orthorhombic In$_2$AlP$_2$Sb (010) surface (space group Imm2), 8.5 Å film
functional: DFT-PBE
conduction band minimum below the vacuum level: 4.02 eV

AlBN$_2$, nanosheet
functional: WC
conduction band minimum below the vacuum level: 1.95 eV

tetragonal SrCaSbI (110) surface (space group P4/mmm), 6.6 Å film
functional: PBE+D3(BJ)
conduction band minimum below the vacuum level: 3.04 eV

monoclinic WMoSTe$_3$ (space group Cm), nanosheet, 1 layer
functional: DFT (LDA)
remark: doubtful
conduction band minimum below the vacuum level: 4.29 eV

orthorhombic IrSbTe (100) surface (space group Pca2$_1$), 9.6 Å film
functional: DFT-PBE
conduction band minimum below the vacuum level: 4.61 eV

tetragonal Ga$_3$Al$_2$As$_3$Sb$_2$ (100) surface (space group I$\bar{4}$m2), 8.4 Å film
functional: SCAN
conduction band minimum below the vacuum level: 4.10 eV

trigonal GaAlN$_2$ (11$\bar{2}$0) surface (space group P3m1), 9.5 Å film
functional: HSE06@PBE
conduction band minimum below the vacuum level: 3.22 eV

tetragonal CuCl (space group P4$_2$/ncm), nanosheet, 4 layers
functional: hybrid DFT (HSE06)
conduction band minimum below the vacuum level: 3.05 eV

orthorhombic BiSeI (010) surface (space group Pnma), 4.2 Å film
functional: PBE+D3(BJ)
conduction band minimum below the vacuum level: 3.96 eV
lab value: BiSeI (Pnma): electron affinity 4.1 eV (film, UPS ionisation energy minus the measured optical gap)

rhombohedral B$_2$NP (11$\bar{2}$0) surface (space group R3m), 8.6 Å film
functional: rSCAN
conduction band minimum below the vacuum level: 4.49 eV

rhombohedral SnBiSbTe$_4$ (space group R3m), nanosheet, 2 layers
functional: DFT (LDA)
remark: doubtful
conduction band minimum below the vacuum level: 4.64 eV

orthorhombic InGa$_2$PAs$_2$ (100) surface (space group Imm2), 8.1 Å film
functional: WC
conduction band minimum below the vacuum level: 3.98 eV